With optB88-vdW, we obtain for Si2CP4 [#41] a volume of 21.3 Å³/atom. With MS-B86bl, we obtain for Ni3Co2Hf3 [#189] a volume of 14.3 Å³/atom. Measurements on ZnTe (P63mc) find a volume of 27.59 Å³/atom (diffraction). With CHGNet 0.3.0 (machine-learned potential), we obtain for wurtzite ZnTe [P63mc] a volume of 29.6 Å³/atom. With EAM (force field), we obtain for MoTa7 [#139] (under biaxial strain of +1% in the (001) plane) a volume of 17.8 Å³/atom. Calculations on Sn2ZrGe3Se12 [P1] with DFT-r2SCAN yield a volume of 30.0 Å³/atom. With DFT-PBEsol, we obtain for Sn6CuAu3Ni2 [#163] a volume of 19.5 Å³/atom. With PET-OMat-S (machine-learned potential), we obtain for PbSnCd3Se5 [#160] a volume of 25.8 Å³/atom. Experimentally, unstrained Bi2S3 (Pnma) has a volume of 25.11 Å³/atom (diffraction). With DFT-r2SCAN, we obtain for Bi2S3 [P31c] (-1.6% biaxial strain in the (0001) plane) a volume of 26.0 Å³/atom. Experiment gives BaNbO3 (Pm-3m) at ambient pressure a volume of 13.18 Å³/atom (diffraction). With DFT-r2SCAN, we obtain for cubic perovskite BaNbO3 [Pm-3m] (at 12 GPa) a volume of 13.0 Å³/atom. With HISS, we obtain for Ni4Ca4Si3Ge [#146] (under biaxial strain of +4.5% in the (0001) plane) a volume of 20.0 Å³/atom. Calculations on NaSr2O2I [#166] with DFT-PBEsol yield a volume of 24.9 Å³/atom. Calculations on pyrite-type platinum dioxide (under biaxial strain of +2.4% in the (111) plane) with DFT-r2SCAN yield a volume of 10.3 Å³/atom. Calculations on Cs2SiH6 [#225] (-1% axial strain in the [001] direction) with DFT (LDA) yield a volume of 15.3 Å³/atom. With mBEEF, we obtain for scheelite lithium lutetium fluoride a volume of 11.5 Å³/atom. With DFT-r2SCAN, we obtain for Pt6Ti2B [#225] a volume of 14.7 Å³/atom. Calculations on Ba2IrCoCd4 [Amm2] with SevenNet-l3i5 (machine-learned potential) yield a volume of 26.8 Å³/atom. When HgS (F-43m) is measured, the volume is 25.05 Å³/atom (diffraction). With DFT-PBEsol, we obtain for mercury sulfide (HgS) [#156] a volume of 25.5 Å³/atom. Calculations on CuNi3 [#25] with DFT-r2SCAN yield a volume of 10.7 Å³/atom. With DFT-PBEsol, we obtain for GaInNi12Fe2 [#139] a volume of 11.2 Å³/atom. With DFT-HSE06, we obtain for SrNa2Se2 [#164] (under biaxial strain of +1% in the (11-20) plane) a volume of 28.1 Å³/atom. Calculations on ZnCuPdLa [#160] with PET-OMat-S (machine-learned potential) yield a volume of 20.4 Å³/atom. Calculations on Ni5PdPt [#44] with EAM (force field) yield a volume of 12.0 Å³/atom. With DFT-r2SCAN, we obtain for BaAu2Bi2 [P21/m] a volume of 28.9 Å³/atom. With DFT-PBEsol, we obtain for ZnSr3S4 [#123] a volume of 24.4 Å³/atom. When unstrained Li3Sb (P63/mmc) is measured, the volume is 19.88 Å³/atom (diffraction). With optB88-vdW, we obtain for hexagonal Li3Sb [P63/mmc] (+2.4% biaxial strain in the (0001) plane) a volume of 20.9 Å³/atom. Calculations on Bi4As2Se3 [#164] with rev-vdW-DF2 yield a volume of 28.1 Å³/atom. Calculations on Zr6CN4O [#5] (under biaxial strain of +3% in the (001) plane) with DFT-r2SCAN yield a volume of 12.7 Å³/atom. With rMS-RPBEl, we obtain for NiLaAs2 [#129] a volume of 20.3 Å³/atom. Calculations on NbHfSrLiO6 [#216] with DFT-PBEsol yield a volume of 13.0 Å³/atom. Calculations on MgCd5Se4Te2 [#156] with DFT-PBEsol yield a volume of 29.8 Å³/atom. With DFT-PBEsol, we obtain for InGe2Te3 [#71] (under biaxial strain of -1.5% in the (001) plane) a volume of 26.5 Å³/atom. In experiments on CdTe (F-43m), the volume is 34.01 Å³/atom (diffraction). With r2SCAN+D4, we obtain for cadmium telluride (CdTe) [#160] a volume of 34.8 Å³/atom.